## Ca5NiCu4 (space group P21/m)
GGA-PBE results
unit-cell edge length a: 5.830 angstrom
cell length b: 4.149 angstrom
cell parameter along the c axis: 19.55 angstrom
interaxial angle β in the conventional cell: 94.60 degrees

## Pd<sub>3</sub>Ca<sub>2</sub>Ba<sub>2</sub>CdO<sub>8</sub> (space group P4/mmm)
revPBE results
remark: doubtful: it includes the strain energy of another functional's geometry
formation energy from the elements: -1.41 eV per atom

## magnesium sulfide (MgS) (space group P6<sub>3</sub>mc), biaxial ε<sub>∥</sub> = -2%, (0001) plane
GGA-PBEsol results
remark: without LO-TO splitting
maximum zone-center phonon frequency (no LO-TO splitting): 428 cm^-1
expt.: unstrained MgS (Fm-3m): highest zone-centre phonon 240 cm⁻¹ (infrared spectroscopy)

## ordered Sn<sub>0.25</sub>Si<sub>0.25</sub>Ge<sub>0.5</sub> (space group Cm), ordered Cm structure with 44% unlike-atom pairs
GGA-PBE results
electronic DOS in a window of about ±0.4 eV centered on the Fermi energy: 0.082 states/eV per atom
total energy with respect to the Cm configuration with 61% unlike-atom pairs: 17.51 meV/atom

## GeSi<sub>2</sub>O<sub>6</sub> (space group C2), +1.6% strain applied along the [100] axis
GGA-PBEsol results
strain energy E<sub>s</sub>: 0.560 meV/atom
longitudinal stress in uniaxial tension (+) or compression (−): 0.938 GPa

## Pb3Ge5 (space group Pm)
GGA-PBE results
cell volume per atom: 31.1 A^3/atom

## Zr<sub>2</sub>TiS<sub>6</sub>, nanosheet
HSE03 results
ionisation energy: 6.57 eV

## Ni<sub>2</sub>LaCaO<sub>6</sub> (space group Fm-3m)
r2SCAN meta-GGA results
remark: doubtful
electronic DOS in a window of about ±0.2 eV centered on the Fermi energy: 0.206 states/eV per atom
spin polarization P close to the Fermi level: 48.20 %

## 2H-gallium arsenide, -0.8% strain applied along the [1-100] axis
GFN1-xTB (tight binding) results
cell volume per atom: 24.0 A^3/atom
expt.: unstrained GaAs (F-43m): volume 22.59 Å³/atom (diffraction)

## Sn2SSe3, sheet
r2SCAN meta-GGA results
calculated minimum vertical band gap: 1.165 eV

## SbB<sub>2</sub>P<sub>3</sub> (space group P3m1), at the lattice parameters of GaB<sub>2</sub>P<sub>3</sub>
r2SCAN meta-GGA results
calculated band gap: 0.00 eV

## PbTl<sub>2</sub>Se<sub>3</sub> (space group C2/m)
PET-OMAD-S (machine-learned potential) results
shear modulus (VRH average): 10.30 GPa
Hill-averaged Young's modulus: 28.75 GPa

## CdZn<sub>2</sub>Hg<sub>3</sub>S<sub>3</sub>Se<sub>3</sub> (space group P31m)
PET-OMAD-S (machine-learned potential) results
C<sub>44</sub>: 15.27 GPa
Poisson's ratio from the Hill-averaged bulk and shear moduli: 0.359
v<sub>L</sub> (polycrystal): 3.534 km s⁻¹
speed of sound (shear waves, polycrystal): 1.658 km s⁻¹
θ<sub>D</sub> from the mean sound velocity: 190.9 K

## Mo<sub>3</sub>W<sub>2</sub>TaC<sub>6</sub> (space group P3m1)
r2SCAN meta-GGA results
unit-cell edge length a: 2.934 angstrom
cell parameter along the c axis: 17.04 angstrom
calculated density: 11.88 g/cm3
average nearest-neighbor distance ⟨d<sub>NN</sub>⟩: 2.196 angstrom
shortest Ta–neighbor distance in the first coordination shell: 2.265 angstrom
longest center-to-vertex distance in the Ta coordination polyhedron: 2.267 angstrom

## In<sub>2</sub>GaAs<sub>2</sub>Sb (space group P3m1)
DFT-LDA results
calculated density: 5.712 g/cm3
average nearest-neighbor distance ⟨d<sub>NN</sub>⟩: 2.561 angstrom
unit-cell edge length a: 4.269 angstrom
cell parameter along the c axis: 10.52 angstrom
average In-site bond length (4 nearest neighbors): 2.673 angstrom

## CuPt-type GaSb<sub>0.5</sub>As<sub>0.5</sub>
GGA-PBEsol results
calculated band gap: 0.00 eV
expt.: GaSb0.5As0.5 (alloy, F-43m): band gap 0.81 eV

## CaBe<sub>3</sub>O<sub>4</sub> (space group I-42m)
r2SCAN meta-GGA results
m<sub>e</sub>*: 0.50 m0

## Y<sub>2</sub>GeSiO<sub>7</sub> (space group Pm), biaxial ε<sub>∥</sub> = -1%, (001) plane
MACE-MPA-0 (machine-learned potential) results
strain energy E<sub>s</sub>: 1.714 meV/atom
⟨σ<sub>∥</sub>⟩ (tension positive): -2.010 GPa

## Ag4SeTe (space group Pc), at 1.5 GPa
GLLB-SC results
calculated band gap: 0.16 eV

## cubic BaZrO3 (space group Pm-3m)
GGA-PBE results
calculated density: 6.092 g/cm3
average nearest-neighbor distance ⟨d<sub>NN</sub>⟩: 2.287 angstrom
unit-cell edge length a: 4.224 angstrom
average Zr-site bond length (6 nearest neighbors): 2.112 angstrom
expt.: density 6.232 g/cm³ (perovskite type, X-ray cell volume), a = 4.195 Å (cubic perovskite, powder, XRD Rietveld refinement)

## Fe<sub>4</sub>RbCsAs<sub>4</sub> (space group Cmmm), -3.6% equibiaxial strain in (100), other strain components zero
DFT-LDA results
remark: doubtful: it includes the strain energy of another functional's geometry
strain energy E<sub>s</sub>: -23.16 meV/atom

## Ge5Si (space group P3m1)
PBE0 results
calculated minimum vertical band gap: 1.312 eV

## NbTaAsP (space group Imm2), biaxial ε<sub>∥</sub> = -2%, (001) plane
GGA-PBE results
unit-cell edge length a: 3.323 angstrom
cell length b: 3.347 angstrom
cell parameter along the c axis: 11.85 angstrom
calculated density: 9.567 g/cm3
average nearest-neighbor distance ⟨d<sub>NN</sub>⟩: 2.545 angstrom
shortest As–neighbor distance in the first coordination shell: 2.592 angstrom

## rock-salt CsBr (space group Fm-3m)
GGA-PBE results
remark: without LO-TO splitting
maximum zone-center phonon frequency (no LO-TO splitting): 67 cm^-1
expt.: CsBr (Pm-3m): highest zone-centre phonon 76.39 cm⁻¹ (measured phonon dispersion)

## Co<sub>7</sub>Mo<sub>3</sub>Ti<sub>3</sub> (space group R3m), biaxial ε<sub>∥</sub> = +0.75%, (11-20) plane
r2SCAN meta-GGA results
unit-cell edge length a: 4.722 angstrom
cell parameter along the c axis: 25.59 angstrom
calculated density: 8.562 g/cm3
average nearest-neighbor distance ⟨d<sub>NN</sub>⟩: 2.462 angstrom
shortest Ti–neighbor distance in the first coordination shell: 2.544 angstrom
longest center-to-vertex distance in the Ti coordination polyhedron: 2.889 angstrom

## AlGaInP<sub>3</sub> (space group P3m1)
GW (G0W0 from PBE) results
calculated band gap: 1.85 eV

## ordered Hg<sub>0.25</sub>Zn<sub>0.75</sub>S (space group P3m1), biaxial ε<sub>∥</sub> = -1.5%, (0001) plane
GGA-PBE results
lowest ω<sub>opt</sub>(Γ) (< 0 if imaginary): 29.16 cm^-1

## ReMo<sub>3</sub>S<sub>8</sub> (space group P-6m2), 1.5 GPa
PBE+D3(BJ) results
cell volume per atom: 16.7 A^3/atom

## Al<sub>2</sub>Ir (space group P4/mmm), +1.5% axial strain along [110] at fixed cross-section
RPBE results
calculated band gap: 0.00 eV

## Zr3N2O3 (space group Cmc21), -2% biaxial strain in the (100) plane
MACE-MPA-0 (machine-learned potential) results
cell volume per atom: 14.5 A^3/atom

## ScCu2GaO4 (space group P-3m1), at 3 GPa
GGA-PBEsol results
remark: without LO-TO splitting
maximum zone-center phonon frequency (no LO-TO splitting): 761 cm^-1

## Cs6OI4 (space group R-3c)
MACE-MPA-0 (machine-learned potential) results
C<sub>44</sub>: 4.34 GPa
Poisson's ratio from the Hill-averaged bulk and shear moduli: 0.272
v<sub>L</sub> (polycrystal): 2.049 km s⁻¹
speed of sound (shear waves, polycrystal): 1.147 km s⁻¹
θ<sub>D</sub> from the mean sound velocity: 102.2 K